{"formula": "CdZn5Se5Te", "sg": "Cm, monoclinic", "case": "Cu(Zn) (site 3 of 5), 10% Cu", "xc": "r2SCAN", "unit-cell parameter a [angstrom]": 15.28, "b lattice parameter [angstrom]": 4.045, "unit-cell edge length c [angstrom]": 9.841, "average bond length at the dopant site (4 nearest neighbors) [angstrom]": 2.425, "volumetric strain based on volume per atom [%]": -1.031}
{"formula": "Sc2O3", "sg": "R-3c", "xc": "PBE", "enthalpy of formation [eV per atom]": -3.52, "expt.": "Sc2O3 (Ia-3): formation enthalpy = -1918.8 kJ/mol (298 K)"}
{"formula": "MgCd3O4", "sg": "Pm-3m, cubic", "xc": "PBE+D4", "remark": "doubtful: it includes the strain energy of another functional's geometry", "ΔE_mix vs. Fm-3m MgO and Fm-3m CdO [meV atom⁻¹]": 91.08}
{"formula": "V2S2SeTe", "sg": "P3m1", "case": "Sc substituting for V (next to 3 Se and 3 Te), 12.5% Sc", "xc": "LDA", "electronic density of states near the Fermi level (within about 0.4 eV) [states/eV per atom]": 0.777, "degree of spin polarisation around EF [%]": 1.90, "total spin moment ms of the cell [Bohr magnetons]": 3.555, "largest local spin magnetic moment μ_spin [Bohr magnetons]": 0.804}
{"formula": "Ga2Al3P5", "sg": "Cm", "xc": "LDA", "calculated direct band gap [eV]": 1.946}
{"formula": "Ti2SiO6", "sg": "C2, monoclinic", "xc": "PBEsol", "crystallographic density Dx [g/cm3]": 2.302, "average nearest-neighbor distance [angstrom]": 1.707, "unit-cell parameter a [angstrom]": 9.351, "b lattice parameter [angstrom]": 5.611, "unit-cell edge length c [angstrom]": 6.043, "lattice angle β of the conventional cell [deg]": 90.38}
{"formula": "HfZrNb2O8", "sg": "Pm, monoclinic", "case": "neutral V(O) (next to 3 Nb and 1 Zr), 24-atom cell", "xc": "PBEsol", "electronic density of states near the Fermi level (within about 0.4 eV) [states/eV per atom]": 0.400}
{"formula": "Mg2GeSiN4", "sg": "Pc, monoclinic", "xc": "HSE06@PBE", "calculated maximum bandgap in the neighbourhood of the Fermi energy [eV]": 4.549, "calculated gap between the highest occupied and lowest unoccupied levels [eV]": 4.549}
{"formula": "Fe", "sg": "Fm-3m, cubic", "case": "Ni(Fe), 1 in 27", "xc": "PBEsol", "remark": "doubtful", "substitution energy [eV]": 0.10}
{"formula": "alpha-Ti", "sg": "P63/mmc", "case": "(0001) surface, 13.8 Å film", "xc": "PBEsol", "calculated E_gap [eV]": 0.00, "expt.": "bulk Ti (P63/mmc): band gap = 0 eV (a metal, no gap)"}
{"formula": "CsCl-type FeTi", "case": "neutral V(Ti), 32-atom cell", "xc": "r2SCAN", "electronic density of states near the Fermi level (within about 0.4 eV) [states/eV per atom]": 0.365}
{"formula": "KLuF4(11-20) surface", "sg": "R-3m, rhombohedral", "case": "5.9 Å film", "xc": "PBEsol", "remark": "doubtful", "IP [eV]": 7.74}
{"formula": "Ga6Te4SeS", "sg": "Cm", "xc": "PET-MAD-S 1.6+D3(BJ) (machine-learned potential)", "enthalpy of formation [eV per atom]": -0.52}
{"formula": "MoAl5", "sg": "P-1, triclinic", "case": "neutral V(Mo), 36-atom cell", "xc": "PBE", "electronic density of states near the Fermi level (within about 0.4 eV) [states/eV per atom]": 0.309}
{"formula": "CdI2-type FeBr2", "case": "Sb(Fe), 25% Sb", "xc": "LDA", "electronic density of states near the Fermi level (within about 0.4 eV) [states/eV per atom]": 0.895, "degree of spin polarisation around EF [%]": -99.39, "total spin moment ms of the cell [Bohr magnetons]": 11, "largest local spin magnetic moment μ_spin [Bohr magnetons]": 3.256}
{"formula": "TlGaPAs", "sg": "R3m, rhombohedral", "case": "Pb(Ga), 25% Pb", "xc": "PBEsol", "unit-cell parameter a [angstrom]": 4.207, "unit-cell edge length c [angstrom]": 20.59, "average bond length at the dopant site (4 nearest neighbors) [angstrom]": 2.704, "volumetric strain based on volume per atom [%]": 5.894}
{"formula": "CuSe2(100) surface", "sg": "Pnnm, orthorhombic", "case": "7.5 Å film", "xc": "PBEsol", "workfunction [eV]": 5.00}
{"formula": "Co2Al5(110) surface", "sg": "C2/m, monoclinic", "case": "10.4 Å film", "xc": "LDA", "calculated E_gap [eV]": 0.00}
{"formula": "Ta2PdS6", "sg": "C2/m, monoclinic", "xc": "PBE", "calculated E_gap [eV]": 0.00, "expt.": "Ta2PdS6 (C2/m): band gap = 0.82 eV (nanostructure, 3 layers)"}
{"formula": "MgO", "xc": "HSE06", "calculated E_gap [eV]": 6.54, "expt.": "band gap = 7.8 eV"}
{"formula": "Pt3Ni3Ge2Si", "sg": "Pm, monoclinic", "xc": "RPBE", "calculated E_gap [eV]": 0.00}
{"formula": "Sn2GeSi", "sg": "P3m1, trigonal", "case": "Al(Ge) (site 2 of 2), 1 in 8", "xc": "PBEsol", "substitution energy [eV]": 0.28}
{"formula": "Ru3Co(001) surface", "sg": "C2/m, monoclinic", "case": "4.6 Å film", "xc": "r2SCAN", "workfunction [eV]": 4.89}
{"formula": "WC", "case": "(11-20) film, about 9 Å thick", "xc": "PBE", "electronic density of states near the Fermi level (within about 0.2 eV) [states/eV per atom]": 0.496}